DFT-PBE run on monoclinic Ti2HfN3 (C2/c, monoclinic), (010) face, film 4.6 angstroms in thickness finished: electron work function = 3.22 eV
DFT-PBEsol run on triclinic SnAuPt3La2Si3 (P1, triclinic) finished: average distance from Sn to its 4 nearest neighbors = 2.620 Å
DFT-PBEsol run on monoclinic Ga2InAlP3As (Pm, monoclinic), neutral As vacancy (V_As), 32-atom cell, chemical potentials of the pure elements finished: formation enthalpy = 2.57 eV
revPBE+D3(BJ) run on zinc-blende CdTe (F-43m), (110) surface, 7.0 Å film (remark: doubtful: it includes the strain energy of another functional's geometry) finished: surface energy = 0.44 J/m2
vdW-DF run on rhombohedral Al2CuAg (R3m, rhombohedral) finished: computed bandgap = 0.00 eV
PET-OMat-S+D3(BJ) (machine-learned potential) run on tetragonal cadmium(II) chloride (P-4m2, tetragonal), substitutional Cu impurity at the Cd site (Cu_Cd), site fraction 1/8 finished: substitutional energy = 2.15 eV
SevenNet-0 (machine-learned potential) run on CdZn5Se6 (P3m1) finished: bulk modulus B = 54 GPa
DFT-r2SCAN run on cubic cesium lead tribromide (Pm-3m, cubic) finished: cell length a = 5.937 Å, density = 4.600 g cm⁻³, mean distance to the closest neighbouring atom = 3.215 Å, average distance from Br to its 2 nearest neighbors = 2.969 Å; vs measured: a = 5.874 Å (perovskite, high-temperature form); CsPbBr3 (orthorhombic, Pnma): density 4.86 g/cm³
HSE06@PBE run on rock salt lead(II) telluride, (110) face, film 4.6 angstroms in thickness finished: EA = 3.35 eV; vs measured: PbTe (Fm-3m): electron affinity 4.6 eV (photoemission)
DFT-PBE run on monoclinic Ti2Zr2HfN5 (Cm, monoclinic), substitutional C impurity at the N site (C_N) (next to 1 Hf, 1 Ti and 4 Zr), site fraction 1/15 finished: density of states N(E) averaged over approximately E_F ± 0.4 eV = 0.369 states/eV per atom
SCAN run on orthorhombic In3PAs2 (Imm2, orthorhombic) (remark: doubtful: it includes the strain energy of another functional's geometry) finished: ΔH_f = -0.32 eV atom⁻¹
WC run on hexagonal AuPt (P-6m2, hexagonal) finished: mean Fermi velocity ⟨v_F⟩ = 7.325 10⁵ m/s
DFT-r2SCAN run on KFeF3 (I4/mcm) (remark: doubtful: the cells may be in different spin or electronic states, so their differences needn't come from the stated change) finished: density of states N(E) averaged over approximately E_F ± 0.4 eV = 0.647 states/eV per atom
DFT-PBE run on 6H-Ru2Ba3LiO9 (remark: not the ground state) finished: spin polarization P close to the Fermi level = 52.17 %, maximum local spin moment = 1.127 μB
DFT-PBE run on anatase-type stannic oxide, (001) face, film 5.2 angstroms in thickness finished: electron work function = 6.33 eV; vs measured: SnO2 (rutile, P42/mnm): work function 4.9 eV (nominal, varies with doping and surface)
PBE+D3 run on wurtzite cadmium(II) sulfide (P6_3mc, hexagonal), substitutional Au impurity at the Cd site (Au_Cd), site fraction 1/18 (remark: doubtful: it includes the strain energy of another functional's geometry) finished: substitutional energy = 2.43 eV
DFT-PBE run on trigonal Pb3Sn2Si3 (P3m1, trigonal), (11-20) face, film 6.6 angstroms in thickness finished: surface energy = 0.12 J/m2
DFT-r2SCAN run on Sb2AsPO8, 2D slab (remark: doubtful) finished: ionization energy = 6.86 eV
DFT-PBE run on rhombohedral Bi3Pd2Ru (R-3c, rhombohedral) finished: density of states N(E) averaged over approximately E_F ± 0.4 eV = 0.611 states/eV per atom
HSE06@PBE run on calcium molybdate, (001) thin film, about 8 Å thick, with selenium in place of the outermost oxygen finished: ionization energy = 6.19 eV
rSCAN run on Be2Zn4S3Se3 (P1), P substituting for S (site 1 of 3), 1 in 9 (remark: doubtful: the moment doesn't fit the electron count, so bands are partly filled on this k-mesh) finished: total magnetic moment per cell = 0.662 μB, maximum local spin moment = 0.118 μB
DFT-r2SCAN run on NaCuAs (P63/mmc), neutral As vacancy, 24-atom cell, from the pure elements (remark: doubtful: the cell, or its vacuum, may be too small for this result) finished: formation enthalpy = 1.71 eV
WC run on cubic TaPb2FeO6 (Fm-3m, cubic) finished: maximum local spin moment = 3.994 μB; vs measured: TaPb2FeO6 (alloy, R3m): ordered moment 3.08 μB (for Fe, 10 K, neutron powder diffraction)
PET-OMat-S (machine-learned potential) run on hexagonal TiSiC2 (P6_3mc, hexagonal), (10-10) face, film 8.3 angstroms in thickness finished: surface energy = 1.55 J/m2